DFT results

1. K2NaRhF6 in No. 225: PBEsol lowest ω_opt(Γ) (< 0 if imaginary) -59.95 1/cm
2. LaAuSi in No. 194: MACE-MPA-0 (machine-learned potential) elastic constant C44 35.57 GPa, ν_VRH 0.262, longitudinal sound velocity vl (polycrystalline) 3.699 km s⁻¹, vt (polycrystal) 2.101 km s⁻¹, Debye temperature (elastic) 242.6 K
3. Ta2HfAl9 in No. 69: PBEsol (remark: without LO-TO splitting) ω_max(Γ) 371 1/cm
4. Ba2H3Br in No. 164: PET-OMat-S (machine-learned potential) lowest ω_opt(Γ) (< 0 if imaginary) 66.38 1/cm
5. ilmenite-type MgGeO3, ε_[0001] = -2%, uniaxial: WC volume per atom 9.9 Å³/atom; vs experiment: unstrained MgGeO3 (R-3): volume 9.67 Å³/atom (diffraction)
6. FrAgF5 in No. 12: HSE06 volume per atom 19.6 Å³/atom
7. CaS2O6 in No. 146: rVV10 formation enthalpy -1.79 eV per atom
8. Cr2Tl in No. 139: HSE06 lowest ω_opt(Γ) (< 0 if imaginary) 128.9 1/cm
9. Mg4Zn3In in P4/mmm: r2SCAN+D3(BJ) average DOS within approximately ±0.2 eV of the Fermi level 0.301 states/eV per atom
10. CsO3Cl in No. 160, using the CsO3Br cell parameters: PBEsol calculated Eg 5.27 eV
11. LuCuO2 in P63/mmc, -1.5% biaxial strain in the (10-10) plane, other dimensions held: DD-RSH-CAM calculated Eg 5.00 eV
12. Ca2CdSO6 in R-3: HSE06 bulk modulus 146 GPa